Computed values

TaV2Rh3Ni6 intermetallic (C2/m, no. 12), +1.5% biaxial strain in the (100) plane / MACE-MPA-0 (machine-learned potential) / atomic volume: 13 Å³ per atom
Ir5CoAl4 intermetallic (P4/mmm, no. 123) / DFT-PBEsol / atomic volume: 13 Å³ per atom
ZnSnGePAs (P1), +2% biaxial strain in the (001) plane / DFT-PBEsol / atomic volume: 22 Å³ per atom
yttrium iron carbide (YFeC2) (Amm2, no. 38) / SevenNet-0 (machine-learned potential) / atomic volume: 12 Å³ per atom
β-WB (Cmcm), +1.6% uniaxial strain along [010] / PET-OMat-S (machine-learned potential) / atomic volume: 11 Å³ per atom [experiment: unstrained WB (I41/amd): volume 10.27 Å³/atom (diffraction)]
In5P4Sb (I-4m2, no. 119) / DFT-PBEsol / atomic volume: 27 Å³ per atom
Fe5RhPt2 intermetallic (I4/mmm, no. 139), -1% biaxial strain in the (001) plane / DFT-PBEsol / atomic volume: 13 Å³ per atom
hafnium bismuth nitride (Hf5Bi2N3) (R-3m, no. 166) / vdW-DF2 / atomic volume: 18 Å³ per atom
Ba4Mg4AlGa3 intermetallic (I4mm, no. 107), +0.75% uniaxial strain along [110] / DFT-r2SCAN / atomic volume: 31 Å³ per atom
C5H3BrN2O2 (P1, no. 1), at 4 GPa / r²SCAN+D3(BJ) / atomic volume: 10 Å³ per atom
Mn3Co4Sn2 intermetallic (P-3m1, no. 164) / PET-OMat-S (machine-learned potential) / atomic volume: 13 Å³ per atom
barium gallium niobium oxide (Ba2GaNbO6) (P4/mmm, no. 123), -0.8% uniaxial strain along [100] / DFT-HSE06 / atomic volume: 13 Å³ per atom